We ran r2SCAN on orthorhombic NbW3B2 (space group Fmm2, no. 42) and found that its computed energy gap is 0.00 eV.

When monoclinic Ba2B5O9Cl (space group Cc, no. 9) is calculated with G0W0 with spin-orbit coupling, the computed energy gap is 7.84 eV. In the lab, Ba2B5O9Cl (Pnn2) shows an optical gap of 6.56 eV (powder, 300 K, UV-vis-NIR diffuse reflectance).

When orthorhombic NiInO3 (space group Cmcm, no. 63) is calculated with r2SCAN+U, the computed energy gap is 0.00 eV.

When orthorhombic Ca2Pb (space group Pnma, no. 62) is calculated with r2SCAN, the computed energy gap is 0.31 eV. Measurements on Ca2Pb (Pnma) find a band gap of 0.46 eV (temperature dependence of resistivity).

When orthorhombic HfNiSi3 (space group Cmmm, no. 65) is calculated with r2SCAN, the crystal density is 7.27 g/cm³, the E_hull (compound itself excluded from the hull) is 31 meV per atom, the E_coh is 5.54 eV/atom and the DOS at EF is 0.18 per eV per atom.

When hexagonal ZrSe (space group P63/mmc, no. 194) (NM calculation) is calculated with r2SCAN, the G is 65 GPa and the Young's modulus E is 165 GPa.

When orthorhombic Rb2Ag2SiTe4 (space group Ibam, no. 72) is calculated with r2SCAN+rVV10, the net magnetization is 0.00 Bohr magnetons per atom.

We ran r2SCAN+rVV10 on orthorhombic Y(OH)3 (space group Pmn21, no. 31) and found that its V/N is 9.2 A^3/atom. In experiments on Y(OH)3 (P63/m), the volume is 8.59 Å³/atom (diffraction).